First-principles data

formula  space group  case  theory  result  lab value
h-BN  P63/mmc  -  rev-vdW-DF2  softest optical mode frequency at q = 0 (negative if unstable) 36.09 cm^-1  -
LaAu  #63  -  PBE  electronic DOS in a window of about ±0.2 eV centered on the Fermi energy 0.760 states/eV per atom; average vF 4.284 10⁵ m/s  -
HfSi₃O₈  #10  on the lattice of GeSi3O8  PBE  nearest-neighbor distance averaged over all atoms 1.780 Å; mean distance between the hafnium site and the 6 closest atoms 2.001 Å  -
corundum-type indium sesquioxide  #167  +1% biaxial strain in the (0001) plane  PBE  V/N 13.4 Å3/atom  unstrained In2O3 (R-3c): volume = 12.61 Å³/atom (diffraction)